[GGA-PBEsol] Ti3 Zr1 (space group #187), on the lattice of Sc3Zr: density of states within about 0.2 eV of the Fermi level = 1.518 states/eV per atom, mean Fermi velocity = 1.969 10⁵ m/s, Drude plasma energy (mean over directions) = 2.840 eV, Drude plasma energy (in the basal plane) = 3.159 eV, Drude plasma energy (along c) = 2.059 eV, resistivity times mean free path, ρλ (mean over directions) = 16.25 10⁻¹⁶ Ω m²
[r2SCAN meta-GGA] Be1 Cd2 S1 Se2 (space group #156) (remark: without LO-TO splitting): highest zone-center phonon frequency = 589 cm⁻¹
[r²SCAN+D3(BJ)] Br6 Ti1 V1 (space group #162), on the lattice of HfVBr6: highest zone-centre vibration of the computed cell = 306.6 cm⁻¹, largest spin moment on one atom = 2.389 μB
[optB86b-vdW] Ba2 Ge1 Zn1 (space group #160): volume = 37 Å³ per atom
[HSE06 hybrid DFT] In1 Pt2 Sn1 (space group #123): bulk modulus = 148 GPa
[MACE-MPA-0 (machine-learned potential)] Cu1 Pt2 Zn1 (space group #123) (remark: without LO-TO splitting): highest zone-center phonon frequency = 189 cm⁻¹
[GGA-PBEsol] Ga2 S3 (space group #44): lowest optical phonon at the zone centre (negative if imaginary) = 77.14 cm⁻¹
[r²SCAN+D3(BJ)] Ag1 F12 Ta2 (space group #2): lattice constant a = 5.044 Å, lattice constant b = 5.468 Å, lattice constant c = 8.871 Å, density = 5.386 g/cm³, mean distance to the nearest neighbour = 1.919 Å [experiment: a = 9.044, b = 5.596, c = 5.198 Å (diffraction, on the paper's own axes)]
[HSE06 hybrid DFT] Ag1 Cu1 Ga2 (space group #139): calculated band gap = 0.0 eV
[EV93] rock-salt BaO, -2.4% biaxial strain in the (001) plane: mean electronic relative permittivity = 4.029, long-wavelength refractive index (mean over directions) = 2.007, birefringence (extraordinary less ordinary index) = -0.036 [experiment: unstrained BaO (Fm-3m): electronic permittivity = 3.9 (square of refractive index); unstrained BaO (rock-salt, Fm-3m): refractive index = 1.98 (at 589 nm)]
[r²SCAN+rVV10] Co4Ni3Pt3Cu2 (space group I4/mmm): net magnetic moment = 0.9 μB per atom
[r²SCAN+D3(BJ)] Mg3 Se4 Zn1 (space group #8): hole mass (harmonic mean over directions) = 0.517 m_e
[GGA-PBEsol] Cl1 La1 O1 Pb1 S1 (space group #6) (remark: doubtful: the cell and its end members may not have kept one structure): energy of mixing from LaPbO2Cl and LaPbS2Cl in the P21/m structure = 39.79 meV/atom
[r2SCAN meta-GGA] Au2 Nb1 (space group #139): lowest optical phonon at the zone centre (negative if imaginary) = 128.4 cm⁻¹
[GGA-PBEsol] Ba1 Sb1 (space group #12): density = 5.641 g/cm³, mean distance to the nearest neighbour = 3.155 Å, lattice constant a = 12.40 Å, lattice constant b = 4.780 Å, lattice constant c = 5.223 Å, β of the conventional cell = 99.85 °
[GGA-PBEsol] Na1 S1 Tl1 (space group #156): hole mass (harmonic mean over directions) = 0.768 m_e, shear modulus (Hill average) = 8.18 GPa, Young's modulus (Hill average) = 21.32 GPa, elastic constant C11 = 34.10 GPa, elastic constant C12 = 12.16 GPa
[GGA-PBEsol] Ge4 Ir4 La1 Sr1 (space group #65): elastic Debye temperature = 330.3 K
[BEEF-vdW] Ca2 Hf1 N4 V1 (space group #10): density of states within about 0.2 eV of the Fermi level = 0.455 states/eV per atom
[r2SCAN meta-GGA] CaSO4 (space group Cmcm): volume = 14 Å³ per atom [experiment: volume = 12.63 Å³/atom (diffraction)]
[PBE0-1/3] RbO3Cl (space group P21/m): calculated band gap = 9.1 eV
[evGW0@PBEsol] LaScO3 (space group R3c), on the lattice of YScO3: calculated band gap = 7.1 eV [experiment: unstrained LaScO3 (Pnma): band gap = 6.0 eV (onset of optical conductivity)]
[PET-OMAD-S (machine-learned potential)] Al4 Ir5 Mo1 (space group #123): formation energy = -0.8 eV per atom
[r2SCAN meta-GGA] Au1 Ba1 Cu1 Zn1 (space group #160): volume = 24 Å³ per atom
[GGA-PBEsol] Ir2RhCo2 (space group Cmcm): density of states within about 0.4 eV of the Fermi level = 1.360 states/eV per atom, spin polarisation near the Fermi level = -2.71 %, shear modulus (Hill average) = 183.6 GPa, Young's modulus (Hill average) = 458.5 GPa, highest zone-centre vibration of the computed cell = 268.6 cm⁻¹, largest spin moment on one atom = 1.053 μB